[rigid-ion Morse (force field)] ordered Sr0.25Ca0.75O [P-43m]: polycrystalline transverse sound velocity = 1.616 km/s, Debye temperature (elastic) = 203.4 K
[TASK] ordered Ga0.25Al0.75N [C2/m]: theoretical smallest direct gap = 5.412 eV [observed: Ga0.25Al0.75N (alloy, wurtzite, P63mc): band gap 5.25 eV (film, 300 K, deep-UV photoluminescence)]
[rVV10] ordered In0.5Ga0.5BiS [Cm], [001]–[010] shear strain: +3.38%: E_strained − E_unstrained = 1.556 meV atom⁻¹, τ = 0.500 GPa
[HSE] WTi2VC4 [Pmm2]: density of electronic states g(E) within roughly 0.2 eV on either side of the Fermi level = 0.512 states/eV per atom
[GGA-PBEsol] PbTe [P63/mmc]: maximum zone-centre phonon frequency ω_max of the modelled cell = 107.8 1/cm
[WC] La2PtAu [R-3m]: min. optical phonon freq. at Γ (imag. as negative) = 78.65 1/cm
[MVS] TaSb2 [Immm]: density of electronic states g(E) within roughly 0.2 eV on either side of the Fermi level = 0.671 states/eV per atom
[PET-OMat-S (machine-learned potential)] MnGaGe [P4/nmm], [110]–[001] shear strain: +0.75%: min. optical phonon freq. at Γ (imag. as negative) = 84.78 1/cm